DFT results

Task: estimate the revPBE+D3 result for yellow-phase cesium lead triiodide.
Answer: heat of formation -1.04 eV per atom
Experimentally, it has a formation enthalpy of -538.9 kJ/mol, or -1.117 eV/atom (solution calorimetry in DMSO).

Q: What does r2SCAN+D3 give for inverse spinel ferroferric oxide (remark: D3 may have made this false)?
A: The heat of formation is -1.66 eV per atom.
Experimentally, Fe3O4 (Fd-3m) has a formation enthalpy of -1118 kJ/mol (cubic).

Task: estimate the r2SCANh result for fergusonite LaNbO4 in C2/c.
Answer: heat of formation -3.45 eV per atom

Q: What does vdW-DF3-opt2 give for omega-tungsten diboride?
A: The heat of formation is -0.34 eV per atom.

Q: What does HSE06+D3 give for orthorhombic strontium thiogallate in #70?
A: The heat of formation is -1.39 eV per atom.

Q: What does HSE give for rhombohedral sodium indate in #166?
A: The heat of formation is -1.68 eV per atom.

Task: estimate the HSE result for orthorhombic Na2ZnSn2S6 in #43.
Answer: heat of formation -0.80 eV per atom

Task: estimate the PBE0 result for Nowotny–Juza LiCdP.
Answer: heat of formation -0.56 eV per atom

Q: What does vdW-DF-cx give for LaRh in Cmcm?
A: The heat of formation is -0.69 eV per atom.
As measured, LaRh (Cmcm) has a formation enthalpy of -113 kJ/mol, or -0.584 eV/atom (298 K, high temperature calorimetry).

Q: What does GGA-PBE give for Ag2MoI4O14 in C2/c?
A: The heat of formation is -0.58 eV per atom.

Task: estimate the RPBE result for trigonal BaCu2GeS4 in #152.
Answer: heat of formation -0.77 eV per atom

Task: estimate the r2SCANh result for CoFe2O4 in Imma.
Answer: heat of formation -1.74 eV per atom
In the lab, CoFe2O4 (Fd-3m) shows a formation enthalpy of -1089 kJ/mol (298 K, Kubaschewski's thermochemical tables).

Task: estimate the r2SCANh result for olivine lithium manganese phosphate.
Answer: heat of formation -2.50 eV per atom

Task: estimate the HSE06+D3 result for triclinic BaPd(IO3)4 in #1.
Answer: heat of formation -0.67 eV per atom

Q: What does vdW-DF-cx give for tetragonal zinc arsenide in #137?
A: The heat of formation is -0.10 eV per atom.
When it is measured, the formation enthalpy is -136 kJ/mol.

Task: estimate the r2SCAN-L result for cubic osmium ditelluride in #205.
Answer: heat of formation -0.09 eV per atom

Q: What does HSE give for β-thorium disilicide?
A: The heat of formation is -0.65 eV per atom.
When ThSi2 (P6/mmm) is measured, the formation enthalpy is -174.1 kJ/mol (hexagonal, 298 K).

Q: What does r2SCANh give for calcite calcium carbonate?
A: The heat of formation is -2.45 eV per atom.
Experimentally, CaCO3 (R-3c) has a formation enthalpy of -1206.9 kJ/mol, or -2.5018 eV/atom (calcite, 298 K).

Q: What does revPBE+D3 give for defect stannite HgIn2Te4?
A: The heat of formation is -0.21 eV per atom.

Task: estimate the r2SCANh result for cubic Mg3Al2Si3O12 in #230.
Answer: heat of formation -3.14 eV per atom
Measurements on it find a formation enthalpy of -6286.5 kJ/mol (pyrope, 298 K).

Q: What does B3LYP give for triclinic zinc molybdate?
A: The heat of formation is -2.03 eV per atom.
In experiments on ZnMoO4 (P-1), the formation enthalpy is -1139.7 kJ/mol.

Q: What does revPBE give for NaCl-type potassium bromide?
A: The heat of formation is -1.76 eV per atom.
In the lab, KBr (Fm-3m) shows a formation enthalpy of -94.12 kcal/mol (NaCl type, 298 K).

Q: What does vdW-DF3-opt2 give for half-Heusler HoNiSb?
A: The heat of formation is -0.94 eV per atom.

Task: estimate the vdW-DF2 result for tetragonal dicobalt boride in #140.
Answer: heat of formation -0.07 eV per atom

Q: What does optB86b-vdW give for millerite (nickel(II) sulfide)?
A: The heat of formation is -0.44 eV per atom.
In experiments on it, the formation enthalpy is -0.425 eV/atom (millerite, 298.15 K).

Task: estimate the SCAN result for trigonal Ba3Bi2TeO9 in #165.
Answer: heat of formation -2.07 eV per atom

Task: estimate the SCAN result for RhPb in P6/mmm.
Answer: heat of formation -0.08 eV per atom
As measured, RhPb (P6/mmm) has a formation enthalpy of -33 kJ/mol (high-temperature direct synthesis calorimetry).

Task: estimate the HSEsol result for delafossite palladium cobaltate.
Answer: heat of formation -1.12 eV per atom

Task: estimate the r2SCAN+D4 result for cubic perovskite potassium manganese fluoride in #221.
Answer: heat of formation -3.01 eV per atom

Task: estimate the rVV10 result for tetragonal strontium peroxide in #139.
Answer: heat of formation -2.12 eV per atom
As measured, it has a formation enthalpy of -153.6 kcal/mol, or -2.22 eV/atom (298 K).

Q: What does r2SCAN+rVV10 give for chalcopyrite cadmium silicon phosphide?
A: The heat of formation is -0.28 eV per atom.
Experiment gives it a formation enthalpy of -108.8 kJ/mol.

Task: estimate the BEEF-vdW result for Ta2NiS5 in Cmcm.
Answer: heat of formation -0.92 eV per atom